Calculated properties

Formula	Space group	System	Functional	Remark	Calculated minimum vertical band gap [eV]	expt.
BN	P-6m2, #187	-	DFT-PBEsol	-	4.353	BN (hexagonal layered, P63/mmc): smallest direct gap 6.36 eV (film, 300 K, photocurrent excitation spectroscopy)
β-ZrNCl	-	-	r2SCAN+D3(BJ)	-	2.459	smallest direct gap 3.4 eV (at an unstated temperature, by optical absorption)
Ce2ZrO6	P-3m1, #164	(10-10) surface plane, 13.0 Å thick film	DFT-PBEsol	-	1.836	-
PbSn4Se5	I4/mmm	(110) surface, 12.0 Å film	HSE03	-	0.914	-
ordered In0.25Ga0.75Se	Cm, #8	two-dimensional (2D) nanosheet, 1 layer thick	HSE06@PBE	-	2.706	-
rhombohedral Bi	R-3m	(0001) surface, 3.9 Å film	PBEsol+SOC	doubtful: the gap is so narrow that the bands may be crossed or inverted	0.097	bulk Bi (R-3m): smallest direct gap 0.01 eV (semimetal, gap at L point, approximate)
Na2ZnGeO4	C2221, #20	(0 1 0) surface plane, 7.7 Å thick film	HSE06@PBE	-	3.926	-
MgZnO2	Cm	(010) surface, 6.5 Å film	PBE0@PBE	-	4.645	MgZnO2 (alloy, P63mc): band gap 4.5 eV (film)
CaZn2As2	P-3m1, #164	(10-11) surface plane, 9.7 Å thick film	HSE06@PBE	-	1.501	-
In2NP	P3m1, #156	(11-20) surface plane, 5.8 Å thick film	DFT-HSE06	-	1.469	-
Na3PSe4	P-421c	(100) surface, 11.1 Å film	PBE0@PBE	-	3.170	-
KLiZnS2	I-4m2, #119	(1 0 0) surface plane, 3.9 Å thick film	DFT-PBEsol	-	2.634	-
MgO	Fm-3m	(001) surface, 8.4 Å film	PBE+D3	-	3.860	bulk MgO (Fm-3m): band gap 7.8 eV (direct)
MgZnSSe	P3m1, #156	-	DFT-PBE	-	1.661	-
zincblende Sn0.5Ge0.5	-	(1 1 0) surface plane, H-passivated thin film, t = 6.6 Å	DFT-PBE	-	0.952	-
InAlN2	P3m1	(11-20) surface, 8.3 Å film	PBE+D3(BJ)	-	1.034	Al0.5In0.5N (alloy, wurtzite, P63mc): optical gap 2.56 eV (film, sputtered on sapphire, degenerate n-type 10^20-10^21 cm-3, Burstein-Moss shifted)